Calculated properties

## β-InGaO₃, at a pressure of 2.5 GPa
PET-OMat-S+D3(BJ) (machine-learned potential) results
atomic volume: 12.4 Å³ per atom
experiment: InGaO3 (P63/mmc) at ambient pressure: volume = 11.42 Å³/atom (diffraction)

## aluminium phosphide (AlP) [P6₃mc, No. 186], at a pressure of 10 GPa
MACE-MPA-0 (machine-learned potential) results
atomic volume: 19.0 Å³ per atom